Simulation summary

When Ge2BiGaTe5 (space group P3m1) is calculated with revPBE, the theoretical energy band gap is 0.0 eV. When Ga6P5As (space group P-4m2) (uniaxially strained by -0.5% along [100]) is calculated with PBEsol, the theoretical energy band gap is 1.3 eV. When orthorhombic perovskite cadmium metastannate is calculated with r2SCAN, the theoretical energy band gap is 1.6 eV. In the lab, it shows an optical gap of 3.0 eV (at an unstated temperature). When ordered WS1.5Se0.5 (space group P3m1) (+0.5% equibiaxial strain in (0001)) is calculated with HSE06@PBE, the theoretical energy band gap is 1.3 eV. We ran WC on anti-CdCl2-type Cs2O (space group R-3m) (+2% biaxial strain in the (0001) plane) and found that its theoretical energy band gap is 0.8 eV. Experimentally, Cs2O (R-3m) has a band gap of 2.1 eV (n-type, approximate). We ran PBE0 on Sn2SbNbO6 (space group Amm2) (in the unit cell of Pb2SbNbO6) and found that its theoretical energy band gap is 3.2 eV. We ran PBEsol on ordered In0.4Ga0.2Al0.4P (space group R3m) and found that its theoretical energy band gap is 1.1 eV. When InGaO3 (space group C2/m) is calculated with HSE06@PBE, the theoretical energy band gap is 3.0 eV. Experimentally, it has a band gap of 3.3 eV (β-Ga2O3 type, approximate). When ordered Ta0.5Nb0.5SbO5 (space group Pm) (-2.4% equibiaxial strain in (001)) is calculated with TPSS, the theoretical energy band gap is 1.5 eV. When YTaO4 (yttrium orthotantalate) (space group P-4m2) (at a pressure of 10 GPa) is calculated with PBE, the theoretical energy band gap is 2.3 eV. In the lab, YTaO4 (phase not stated) at ambient pressure shows an optical gap of 5.0 eV (luminescence excitation spectrum). We ran WC on SnSb (tin antimonide) (space group P4/mmm) (uniaxially strained by +0.75% along [110]) and found that its theoretical energy band gap is 0.0 eV. Measurements on unstrained SnSb (phase not stated) find a band gap of 0 eV (a metal, no gap). We ran HSE06 on SbSe2 (space group C2/c) (remark: doubtful: the step to a band edge, which was taken from another method's bands, may not hold here) and found that its theoretical energy band gap is 0.6 eV. We ran HSE06@PBE on HfSi3O8 (space group P-4m2) (at a pressure of 12 GPa) and found that its theoretical energy band gap is 6.0 eV. When NiAs2O6 (space group P-31m) (+1% equibiaxial strain in (0001)) is calculated with PBE, the theoretical energy band gap is 1.1 eV. When Ge2Bi2STe4 (space group Cm) is calculated with PBEsol, the theoretical energy band gap is 0.3 eV. When ordered Mg0.5Zn0.5O (space group Pmc2_1) is calculated with r2SCAN, the theoretical energy band gap is 2.7 eV. In experiments on Mg0.5Zn0.5O (alloy, P63mc), the band gap is 4.5 eV (film).